Computed values

formula, space group, case, functional, remark, result, measured
Cd₃SeTe₂, Imm2, "(001) biaxial strain, ε = +1.5%", GLLB-SC, -, computed energy gap 1.29 eV, -
BaZrAl₈, C2/m, -, PET-OMat-S (machine-learned potential), -, volume per atom 21.0 Å³ per atom, -
GeSi₃C₄, P3m1, -, HSE06@PBE, -, computed energy gap 2.92 eV, -
W₃MoO₁₂, I4mm, "(001) biaxial strain, ε = -1.2%", DFT-PBEsol, -, energy relative to the unstrained structure 5.864 meV per atom; mean in-plane stress σ∥ (positive = tensile) -5.322 GPa, -
PtAgCuNi, Pmmm, -, EAM (force field), -, softest optical mode frequency at q = 0 (negative if unstable) -56.64 cm^-1, -
K2TiMoO6, P4/mmm, -, DFT-PBEsol, -, volume per atom 11.9 Å³ per atom, -
Cd₃Sc₂SiO₈, Cm, fixed Cd₃Ga₂SiO₈ cell, DFT (LDA), -, conduction-band effective mass 0.36 m₀, -
GeSb₂Te₄, R3m, -, rev-vdW-DF2, -, volume per atom 31.2 Å³ per atom, -
h-BN, P6₃/mmc, uniaxial strain ε = -3% along [11̄00], DFT (LDA), -, volume per atom 8.6 Å³ per atom, unstrained BN (P63/mmc): volume = 9.04 Å³/atom (diffraction)
Li₂ZnSnSe₄, I4̄, -, DFT-PBE, -, hole effective mass (harmonic mean over directions) 0.431 m₀, -
CdHgBe₂S₄, P3m1, uniaxial strain ε = -1.5% along [0001], DFT-PBEsol, -, softest optical mode frequency at q = 0 (negative if unstable) 21.49 cm^-1, -
IrMn, P4/mmm, uniaxial strain ε = -1.5% along [110], DFT (LDA), doubtful, total magnetic moment per atom 0.34 μB per atom, -
ZrHfO₄, P4̄m2, fixed ZrTiO₄ cell, PBEsol0, -, computed energy gap 6.63 eV, -
L10 PdFe, -, -, DFT-PBE, -, DOS within ~0.2 eV of EF 0.619 states/eV per atom; mean Fermi speed 4.997 10⁵ m/s; spin polarization near EF -57.75 %; highest spin moment of any atom 2.865 μB, "ordered moment = 3.01 μB (for Fe, extrapolated from room temperature to 0 K, by neutron diffraction)"
Mg2AsBr, R3m, at 2 GPa, GW (G0W0 from PBE), -, "computed direct gap Eg,dir 0.876 eV", -
ZnGe₂SiO₅, P3m1, -, rev-vdW-DF2, -, DOS within ~0.2 eV of EF 0.118 states/eV per atom, -
Li₂MgNb₂O₇, I4/mmm, -, DFT-PBE, -, conduction-band effective mass 0.44 m₀, -
cubic ZrO2, Fm-3m, -, DFT-r2SCAN, -, static εr 39.8, static permittivity = 27.2 (cubic)
Hg2STe, P4/nmm, at 3 GPa, DFT-r2SCAN, -, a 4.101 Å; cell parameter along the c axis 11.46 Å; theoretical density 9.661 g cm⁻³; mean nearest-neighbor separation 2.686 Å; mean Hg-site bond distance (CN = 6) 2.889 Å, -
ThRu2, Fd-3m, +2% biaxial strain in the (001) plane, WC, -, computed energy gap 0.00 eV, "unstrained ThRu2 (Fd-3m): band gap = 0 eV (a metal, no gap)"
SnSiO4, Imm2, -, DFT-r2SCAN, -, theoretical density 2.756 g cm⁻³; mean nearest-neighbor separation 1.689 Å; a 5.719 Å; b 9.114 Å; cell parameter along the c axis 9.747 Å; mean Sn-site bond distance (CN = 4) 1.923 Å, -
Ni₂HgSi, P4/mmm, P = 16 GPa, DFT-PBE, -, DOS within ~0.2 eV of EF 0.330 states/eV per atom; mean Fermi speed 6.511 10⁵ m/s, -
KBiHf₂O₆, Pmm2, -, DFT-PBE, -, "computed direct gap Eg,dir 3.498 eV", -
Sc2SnHfO6, R-3, at 3 GPa, DFT-PBEsol, -, volume per atom 13.6 Å³ per atom, -